DFT results

compound  symmetry  case  method  remark  ΔEf [eV per atom]  observed
Al2NiRh  Imm2  -  DFT-LDA  doubtful: it includes the strain energy of another functional's geometry  -0.6  -
Al7NSb6  I-4m2  -  DFT (PBEsol)  -  -0.1  -
In3GaAl3P7  R3m  -  r2SCAN meta-GGA  -  -0.5  -
monoclinic ClKO3  P2_1/m  -  TPSS  doubtful: it includes the strain energy of another functional's geometry  -0.7  formation enthalpy = -397.7 kJ/mol (298.15 K, National Bureau of Standards evaluation of thermochemical measurements)
La3Au2Sn4  C2/m  -  HSE06 hybrid DFT  -  -0.9  -
CHf4NSi2  P-3m1  -  optB88-vdW  -  -1.1  -
AuSc2Tl  P4/mmm  -  mBEEF  -  -0.7  -
Ge2Ir3SiTi3  P-62m  -  r2SCAN meta-GGA  -  -0.9  -
C3H5AuFN  P21/m  -  r2SCAN+D4+SOC  -  -0.2  -
CoPd2Zr  P4/mmm  -  MS2  -  -0.6  -
BaBrSbSr  R3m  -  r2SCAN meta-GGA  -  -1.8  -
Ca2LaMg4Si4Y  C2/m  -  r2SCAN+SOC  doubtful: it includes the strain energy of another functional's geometry  -0.4  -
AlAu3NiPd3  C2/c  -  r2SCAN meta-GGA  -  -0.3  -
CCa4Fe4N3P4  I4mm  -  r2SCAN meta-GGA  doubtful: it includes the strain energy of another functional's geometry  -0.8  -
NiPd2Sn4  R-3m  -  SevenNet-l3i5 (machine-learned potential)  -  -0.4  -
LaSi2SrZn2  C2/m  -  DFT (PBEsol)  -  -0.5  -
Ag5Ca5LiSn  Imm2  -  r2SCAN meta-GGA  -  -0.3  -
Sr4Ga2C  I41/amd  -  MS-PBEl  doubtful: it includes the strain energy of another functional's geometry  0.1  -
Ag2MoPt4Ti  P-4m2  -  DFT (PBEsol)  -  -0.1  -
Co4Fe3Pt3  P3m1  -  DFT (PBEsol)  -  0.1  -
In3Ga3N5As  P3m1  -  PBEsol+D3(BJ)  doubtful: it includes the strain energy of another functional's geometry  -0.1  -
CuNbO3  P2_1/c  -  DFT (PBEsol)  -  -2.0  -
BrINa2  Imma  -  PBEsol+D3  -  -1.8  -
HfP4Zr3  P-3m1  -  DFT (PBEsol)  -  -1.5  -
Mg2NSc6  Fm-3m  -  PET-MAD-S 1.6 (machine-learned potential)  -  -0.5  -
CuSbU  P6_3/mmc  -  DFT (PBEsol)  -  -0.1  -
Pb8S5Se3  Cm  Cm configuration, 42% heteroatomic pairs  PET-OMat-S (machine-learned potential)  -  -0.6  -
BaO3Ta  P6_3/mmc  -  SevenNet-l3i5 (machine-learned potential)  -  -2.8  -
Cl6CuNiRb2  P-3m1  -  MACE-MPA-0 (machine-learned potential)  -  -1.2  -
NiRu3Zr2  R-3m  -  r2SCAN meta-GGA  -  -0.4  -
IrLiS2  P-3m1  -  HSE06 hybrid DFT  -  -0.9  -
CrIr3Rh2  Amm2  -  MACE-MPA-0 (machine-learned potential)  -  -0.1  -